According to revPBE, GdFeO3 in Pnma has a volume of 12 Å³ per atom. When it is measured, the volume is 11.50 Å³/atom (diffraction).

According to PET-OMATPES (a learned potential that was trained on r²SCAN), at its own relaxed structure and not DFT's, B1 strontium sulphide has a formation energy of -2.4 eV per atom. In the lab, SrS (Fm-3m) shows a formation enthalpy of -472.4 kJ/mol, or -2.448 eV/atom (298 K).